Computed values

According to LAK, Hf₅Si₃ (space group P6₃/mcm, hexagonal) has an average volume per atom of 18.7 Å3/atom.
At the r²SCAN level, In₄GaAs₂Sb₃ (space group I4̄m2, tetragonal) shows an average volume per atom of 31.2 Å3/atom.
At the HSE06+D3(BJ) level, C₂₀H₁₂I₂N₄O₄ (space group Cc, monoclinic) (remark: doubtful: the cell isn't fully relaxed) shows an average volume per atom of 11.8 Å3/atom.
According to r²SCAN+D3(BJ), W₅Se₂ (space group I4/mmm, tetragonal) has an average volume per atom of 17.2 Å3/atom.
At the rVV10 level, AgF2 (space group Cmce) shows an average volume per atom of 14.4 Å3/atom. Measurements on AgF2 (Pbca) find a volume of 13.59 Å³/atom (diffraction).
According to PBEsol, Ag3Cu3Sn2 (space group R3m) (at 4.5 GPa) has an average volume per atom of 15.5 Å3/atom.
According to CHGNet 0.3.0 (machine-learned potential), Pb₃S₂Te (space group P3̄m1, trigonal) has an average volume per atom of 29.8 Å3/atom.
According to PBEsol, ZnCo₂Lu₃ (space group P4/mmm, tetragonal) has an average volume per atom of 17.7 Å3/atom.
At the r²SCAN+rVV10 level, CdZnCu₂Mg₄Ba₂ (space group P4mm, tetragonal) shows an average volume per atom of 25.3 Å3/atom.
According to SevenNet-0 (machine-learned potential), Cu2Nb2SeS5 (space group Cm) has an average volume per atom of 17.1 Å3/atom.
According to PBEsol, Cd₂SrAs₂ (space group P3̄m1, trigonal) has an average volume per atom of 25.1 Å3/atom.
At the BEEF-vdW level, HgLi₂SiS₃Se (space group Cm, monoclinic) shows an average volume per atom of 22.0 Å3/atom.
At the r²SCAN level, GaY₃Se₄S₂ (space group P1, triclinic) (+1.2% biaxial strain in the (001) plane) shows an average volume per atom of 25.4 Å3/atom.
At the PBEsol level, PtLa₄SeS₂ (space group Imma, orthorhombic) (Imma order with 62% unlike pairs) shows an average volume per atom of 25.9 Å3/atom.
According to HSE06, PtMo (space group Pmma, orthorhombic) (+0.5% uniaxial strain along [100]) has an average volume per atom of 14.9 Å3/atom.
According to vdW-DF-cx, TiPt2S2Se4 (space group P-3m1) (+1% biaxial strain in the (0001) plane) has an average volume per atom of 20.8 Å3/atom.
According to PET-OMat-S (machine-learned potential), Mn₂PdFeN (space group P4/mmm, tetragonal) has an average volume per atom of 12.0 Å3/atom.
According to r²SCAN, MoCuO₄-III (space group P1̄, triclinic) (+1% biaxial strain in the (001) plane) has an average volume per atom of 11.2 Å3/atom. As measured, unstrained MoCuO4 (P-1) has a volume of 11.13 Å³/atom (diffraction).
According to SevenNet-l3i5 (machine-learned potential), Co₂Ta (space group Fd3̄m, cubic) has an average volume per atom of 12.7 Å3/atom. Measurements on Co2Ta (Fd-3m) find a volume of 12.59 Å³/atom (diffraction).
According to vdW-DF, MnPtZn2 (space group I4/mmm) (at 3 GPa) has an average volume per atom of 14.5 Å3/atom.
At the PBEsol level, GaSc₃Y₂N₆ (space group P4mm, tetragonal) (at 5 GPa) shows an average volume per atom of 11.9 Å3/atom.
According to MACE-MPA-0+D3(BJ) (machine-learned potential), orthorhombic BaSi₂ (+1.2% biaxial strain in the (100) plane) has an average volume per atom of 28.3 Å3/atom. As measured, unstrained BaSi2 (Pnma) has a volume of 29.03 Å³/atom (diffraction).
At the HSE06 level, PdBaP₂ (space group Cmcm, orthorhombic) shows an average volume per atom of 20.9 Å3/atom.
According to PBEsol, AlCu₅Co₂ (space group R3̄m, rhombohedral) has an average volume per atom of 11.5 Å3/atom.
According to r²SCAN, chalcopyrite InCuTe₂ has an average volume per atom of 30.3 Å3/atom. Measurements on it find a volume of 29.33 Å³/atom (diffraction).
At the r²SCAN level, VTi₂HfO₈ (space group C222, orthorhombic) (+0.8% biaxial strain in the (100) plane) shows an average volume per atom of 12.0 Å3/atom.
At the PET-OMat-S (machine-learned potential) level, MoCu2B4 (space group Immm) (+0.75% uniaxial strain along [010]) shows an average volume per atom of 9.0 Å3/atom.
At the PBEsol level, Co₆Hf₃B₃Si₂Ge (space group Fmm2, orthorhombic) (-0.75% biaxial strain in the (001) plane) shows an average volume per atom of 11.4 Å3/atom.
At the MACE-MPA-0 (machine-learned potential) level, Eu₂CN₂Cl₂ (space group C2/m, monoclinic) shows an average volume per atom of 20.7 Å3/atom. In the lab, it shows a volume of 20.79 Å³/atom (diffraction).
At the LDA level, HfO (space group P6̄2m, hexagonal) shows an average volume per atom of 11.8 Å3/atom.
At the r²SCAN level, RuCr₃Ta₂ (space group R3̄m, rhombohedral) shows an average volume per atom of 14.0 Å3/atom.
According to HSE12s, Hf3Pd2Al3 (space group P-62m) has an average volume per atom of 18.3 Å3/atom.